Computed values

r2SCAN+SOC run on YPt₆Ga (P4/mmm, tetragonal), Li on the Ga site (LiGa), 1 of 4 replaced (remark: doubtful: it includes the strain energy of another functional's geometry) finished: energy of substitution = 0.21 eV
r²SCAN run on MnFe₄Al₃ (P4/mmm, tetragonal) (remark: doubtful: it relaxed to a cell whose proportions differ from the given one's by over 8%) finished: average volume per atom = 12.6 Å³ per atom
HSE06 run on ScTlGeCl₆(112̄0) slab (P312, trigonal), 13.4-Å-thick slab finished: valence band maximum below the vacuum level = 7.39 eV
PET-OMAD-S (machine-learned potential) run on Hf2Nb7C6 (P1) finished: B_0 = 200 GPa
MACE-MPA-0 (machine-learned potential) run on CuBiO₂ (C2/m, monoclinic) finished: average volume per atom = 17.5 Å³ per atom
GGA-PBEsol run on V₃Ru₅ (Pbam, orthorhombic), Mo on the vanadium site (Mo(V)) (8-fold site), 1 of 12 replaced finished: electronic DOS in a window of about ±0.4 eV centered on the Fermi energy = 0.629 states/eV per atom
r2SCAN+rVV10 run on InBi (P4/nmm, tetragonal), Mn on the In site (MnIn), 1 of 16 replaced (remark: doubtful) finished: energy of substitution = 0.79 eV
r²SCAN run on NbMo5 (C2/m), neutral Mo-on-Nb antisite, 36-atom cell finished: mean radial shift ⟨Δr⟩ of the defect's first neighbours (negative if inward) = -0.021 Å, maximum host-atom displacement = 0.023 Å
GGA-PBEsol run on Mg2CdZnO4 (I-42m) finished: elastic constant C13 = 109.8 GPa, elastic constant C33 = 132.5 GPa, elastic constant C44 = 59.33 GPa, polycrystalline Poisson's ratio ν (Hill average) = 0.367, longitudinal acoustic velocity (polycrystalline average) = 5.964 km s⁻¹, S-wave velocity of the polycrystalline material = 2.732 km s⁻¹
r2SCAN+SOC run on Ca₂Pt₃AgGe₄ (P4̄m2, tetragonal), neutral Ca monovacancy (VCa), pure-element reservoirs, 30-atom supercell finished: defect formation energy = 3.60 eV
HSE06 run on α-Sr₂VO₄(100) slab (I4/mmm, tetragonal), 9.4-Å-thick slab finished: computed bandgap energy = 0.00 eV [expt.: Sr2VO4 (I4/mmm): band gap = 0.2 eV (film, optical conductivity)]
N12 run on GaO, (110) film, about 9 Å thick, with In for the outermost Ga (remark: doubtful: a missing or small moment may come from starting with too little spin, or none) finished: computed bandgap energy = 0.00 eV
HISS run on ReOCl₄ (I4, tetragonal), N on the O site (NO), 1 of 5 replaced finished: computed energy separation between the highest filled and lowest empty states = 1.661 eV, net magnetic moment of the simulation cell (spin only) = 4 μB, maximum spin magnetic moment on a single atom = 0.458 μB
LDA run on Ba3Ga2Si4 (C2/m) finished: electronic DOS in a window of about ±0.2 eV centered on the Fermi energy = 0.455 states/eV per atom
GGA-PBEsol run on NbRh (Pmma, orthorhombic) finished: heat of formation = -0.43 eV/atom
optB88-vdW run on Zr₂NbCN₂(101̄0) slab (P3̄m1, trigonal), 11.1-Å-thick slab finished: electron work function = 3.70 eV
GGA-PBEsol run on MgTa2O6 (C2/m) (remark: doubtful) finished: harmonic average of the effective mass of holes over crystal directions = 2.939 m_e
HSE06 run on Ti3SnO8 (P2), N substituting for O (site 2 of 4), 1 in 32 finished: computed maximum gap around the Fermi energy = 2.598 eV, computed energy separation between the highest filled and lowest empty states = 2.598 eV, net magnetic moment of the simulation cell (spin only) = 1 μB, maximum spin magnetic moment on a single atom = 0.682 μB
AM05 run on ScAgSe₂ (P4̄2₁m, tetragonal), Cl on the Se site (ClSe), 1 of 16 replaced (remark: doubtful: the run may have ended in a false, metastable or unconverged electronic or spin state) finished: net magnetic moment of the simulation cell (spin only) = 0.001 μB, maximum spin magnetic moment on a single atom = 0.000 μB
r²SCAN run on RuAl3 (P42/mnm), (001) surface, 9.8 Å film finished: computed bandgap energy = 0.00 eV
r2SCAN+SOC run on Sc₂IrCu (Fm3̄m, cubic), neutral Cu monovacancy (VCu), pure-element reservoirs, 32-atom supercell finished: defect formation energy = 0.45 eV
LDA run on TiSiGe(010) slab (Fdd2, orthorhombic), 6.5-Å-thick slab (remark: doubtful: it includes the strain energy of another functional's geometry) finished: specific surface energy = 2.10 J m-2
HSE06 run on CoMn₂TiO₆ (R3, rhombohedral), Sn on the Mn site (SnMn) (site 1 of 2), 1 of 8 replaced finished: computed maximum gap around the Fermi energy = 2.050 eV, computed energy separation between the highest filled and lowest empty states = 2.050 eV, net magnetic moment of the simulation cell (spin only) = 23 μB, maximum spin magnetic moment on a single atom = 4.520 μB
r²SCAN run on SnGe (P6̄m2, hexagonal), neutral Ge monovacancy (VGe) (site 2 of 3), 36-atom simulation cell (remark: doubtful: the cell may not be fully relaxed) finished: mean radial shift ⟨Δr⟩ of the defect's first neighbours (negative if inward) = -0.508 Å, maximum host-atom displacement = 1.169 Å
mBEEF run on Fe₃O₄ (I4₁/amd, tetragonal), Ir on the Fe site (IrFe) (6-fold site), 1 of 12 replaced (remark: doubtful: it includes the strain energy of another functional's geometry) finished: energy of substitution = 2.63 eV
r²SCAN run on Sc₅BiTe₄ (C2/m, monoclinic), Se on the Te site (SeTe) (site 1 of 2), 1 of 12 replaced finished: cell length a = 7.218 Å, b-axis lattice constant = 20.83 Å, lattice parameter c = 4.160 Å, average distance from the impurity site to the 6 nearest atoms = 2.647 Å, relative change in volume per atom = -1.199 %
rVV10 run on NbVO5 (Pmn21) finished: S-wave velocity of the polycrystalline material = 3.270 km s⁻¹, elastic Debye temperature θ_D = 459.6 K
HSE06 run on Y₄PdAg₂Ga (R3̄m, rhombohedral), Cd on the Ga site (CdGa), 1 of 4 replaced finished: electronic DOS in a window of about ±0.4 eV centered on the Fermi energy = 0.528 states/eV per atom
GGA-PBEsol run on TiNbO4 (Cm), neutral O vacancy (site 7 of 9), 36-atom cell finished: electronic DOS in a window of about ±0.4 eV centered on the Fermi energy = 0.490 states/eV per atom
SevenNet-0 (machine-learned potential) run on AlBN2 (Pc) finished: heat of formation = -1.17 eV/atom
N12 run on RuNi₃Al₄ (P4/mmm, tetragonal) finished: computed bandgap energy = 0.00 eV
GGA-PBEsol run on NbPdSi (Pnma, orthorhombic), Ni on the Pd site (NiPd), 1 of 8 replaced finished: electronic DOS in a window of about ±0.4 eV centered on the Fermi energy = 0.573 states/eV per atom